First-principles data

## Ge₂SbGaTe₅ (P3m1)
r²SCAN results
electronic density of states near the Fermi level (within about 0.2 eV): 0.285 states/eV per atom

## TiPdGe (P-62m), -0.5% biaxial strain in the (0001) plane
GGA-PBE results
electronic density of states near the Fermi level (within about 0.2 eV): 0.516 states/eV per atom
energy relative to the unstrained structure: 0.517 meV per atom
mean biaxial stress (tension positive): -0.871 GPa

## MoNb₂N₃ (P-6m2), uniaxially strained by +1.5% along [1-100]
GGA-PBE results
electronic density of states near the Fermi level (within about 0.4 eV): 0.375 states/eV per atom

## MoZrS₄ (P-6m2)
GGA-PBE results
remark: doubtful: it includes the strain energy of another functional's geometry
ΔH_f: -1.05 eV/atom

## AuAgTe (Cmcm)
PBEsol+D3(BJ) results
remark: doubtful: it includes the strain energy of another functional's geometry
ΔH_f: 0.16 eV/atom

## InAl2BSb4 (P3m1)
PET-MAD-S 1.6 (machine-learned potential) results
G_H: 28.75 GPa
Hill-averaged Young's modulus: 73.23 GPa
elastic stiffness c11: 88.04 GPa
elastic stiffness c12: 33.63 GPa
elastic stiffness c13: 29.58 GPa
elastic stiffness c33: 128.9 GPa

## TaTiSi₄ (Amm2)
LDA results
ΔH_f: -0.51 eV/atom

## Al₆NbW (P4/mmm)
PET-OMat-S (machine-learned potential) results
min. optical phonon freq. at Γ (imag. as negative): 114.4 1/cm

## cubic perovskite SnPbO₃ (Pm-3m)
GGA-PBE results
calculated E_gap: 1.48 eV
expt.: SnPbO3 (Fd-3m): band gap = 2.8 eV (powder, UV-vis diffuse reflectance)

## Ti₃HfO₈ (P2), uniaxially strained by -1% along [001]
GFN1-xTB (tight binding) results
average volume per atom: 9.6 Å^3/atom

## MnSc₃BC₃ (Cm)
GGA-PBE results
average volume per atom: 11.8 Å^3/atom

## Tl₂ClI (Amm2), uniaxially strained by -4.5% along [100]
GGA-PBEsol results
average volume per atom: 33.6 Å^3/atom

## CoBr₂, sheet
LDA results
remark: doubtful
average two-dimensional elastic modulus E_2D: 44.97 N/m

## FeCoPd2 (Pmmm)
GGA-PBEsol results
electronic density of states near the Fermi level (within about 0.2 eV): 0.997 states/eV per atom
average Fermi velocity: 2.753 10⁵ m/s
DOS spin polarization near E_F: -71.17 %
largest local magnetic moment (spin contribution): 2.949 μB
intraband plasma frequency ω_p (isotropic average): 5.961 eV
(ρλ)_avg over directions: 8.078 10⁻¹⁶ Ω m²

## Ni₇K₄Si₂ (R-3m)
GGA-PBE results
lattice constant a: 5.583 Å
lattice parameter c: 27.42 Å

## PbCdSSe (Pmm2)
HSE results
calculated lowest direct band-gap energy E_dir: 2.007 eV